According to r²SCAN, Al substituting for Si (site 2 of 3) in SrSi6 (Cmcm) (1 in 36) has a cell length a of 4.458 Å, a lattice parameter b of 10.32 Å, a lattice parameter c of 11.82 Å, an average distance from the dopant site to its 4 nearest neighbors of 2.472 Å and a relative change in mean atomic volume of 0.762 %.

At the r²SCAN level, the As_Si defect (site 1 of 2) in orthorhombic SrCaAuSi3 (strontium calcium gold silicide) (Fmmm, orthorhombic) (substituted fraction x = 1/12) shows a cell length a of 8.315 Å, a lattice parameter b of 9.076 Å, a lattice parameter c of 14.34 Å, an average distance from the dopant site to its 3 nearest neighbors of 2.466 Å and a relative change in mean atomic volume of 0.409 %.

At the r²SCAN level, Pd substituting for Ti in CaTi2O4 (Cmcm) (1 in 12) shows a cell length a of 3.059 Å, a lattice parameter b of 9.736 Å, a lattice parameter c of 10.20 Å, an average distance from the dopant site to its 6 nearest neighbors of 2.359 Å and a relative change in mean atomic volume of 1.622 %.

At the r²SCAN level, hexagonal Hf4AuZnC2 (hafnium gold zinc carbide) (P-6m2, hexagonal) shows a cell length a of 3.269 Å and a lattice parameter c of 14.12 Å.

At the r²SCAN level, triclinic Mo2AsS2 (P-1, triclinic) shows a cell length a of 3.200 Å, a lattice parameter b of 6.324 Å and a lattice parameter c of 8.764 Å.

According to PBEsol, kusachiite (copper bismuthate) (remark: not the ground state) has a cell length a of 8.373 Å and a lattice parameter c of 5.897 Å. Experiment gives Bi2CuO4 (P4/ncc) a = 8.501, c = 5.816 Å (X-ray powder diffraction).

According to r²SCAN, cubic ZrFe2Si (zirconium iron silicide) (Fm-3m, cubic) has a cell length a of 5.891 Å.

At the r²SCAN level, the Sn_As defect in tetragonal La2Ir4AsP3 (P-4m2, tetragonal) (substituted fraction x = 1/4) shows a cell length a of 4.222 Å, a lattice parameter c of 9.854 Å, an average distance from the dopant site to its 4 nearest neighbors of 2.530 Å and a relative change in mean atomic volume of 0.994 %.

At the rVV10 level, monoclinic HfTaSnSe6 (hafnium tantalum tin selenide) (Cm, monoclinic) shows a cell length a of 13.97 Å, a lattice parameter b of 3.744 Å and a lattice parameter c of 9.074 Å.

At the PBEsol level, Mn3Fe (P63/mmc) shows a cell length a of 4.899 Å, a lattice parameter c of 3.915 Å, a crystallographic density D_x of 9.005 g/cm3, a mean nearest-neighbour (NN) spacing of 2.412 Å and a shortest interatomic distance of 2.410 Å.

At the r²SCAN level, the Zr_Ta defect (site 1 of 2) in rhombohedral intermetallic TaIr3 (R-3m, rhombohedral) (substituted fraction x = 1/12) shows a cell length a of 5.539 Å, a lattice parameter c of 20.15 Å, an average distance from the dopant site to its 12 nearest neighbors of 2.795 Å and a relative change in mean atomic volume of 0.388 %.

At the PBEsol level, the Eu_Sr defect in tetragonal Sr4BiP2 (strontium bismuth phosphide) (I-42d, tetragonal) (substituted fraction x = 1/16) shows a cell length a of 9.465 Å, a lattice parameter c of 9.361 Å, an average distance from the dopant site to its 8 nearest neighbors of 3.269 Å and a relative change in mean atomic volume of -0.741 %.

At the HSE06 level, rhombohedral Tl3TaS3Se (R3m, rhombohedral) shows a cell length a of 10.95 Å and a lattice parameter c of 7.045 Å.

At the r²SCAN level, the Cl_Se defect (next to 3 Cd and 1 Zn) in monoclinic Cd2Zn3Se2Te3 (Cm, monoclinic) (16.7% Cl-doped) shows a cell length a of 14.30 Å, a lattice parameter b of 4.350 Å, a lattice parameter c of 10.64 Å, an average distance from the dopant site to its 4 nearest neighbors of 2.749 Å and a relative change in mean atomic volume of 1.290 %.

At the rVV10 level, the Ni_Ti defect in orthorhombic TiBr2I (Cmcm, orthorhombic) (substituted fraction x = 1/8) shows a cell length a of 11.38 Å, a lattice parameter b of 6.984 Å, a lattice parameter c of 6.164 Å, an average distance from the dopant site to its 8 nearest neighbors of 2.768 Å and a relative change in mean atomic volume of -0.237 %.

According to r²SCAN, Hf substituting for Mo (site 1 of 5) in TaWMo5 (I4mm) (1 in 25) has a cell length a of 3.178 Å, a lattice parameter c of 22.31 Å, an average distance from the dopant site to its 8 nearest neighbors of 2.807 Å and a relative change in mean atomic volume of 0.784 %.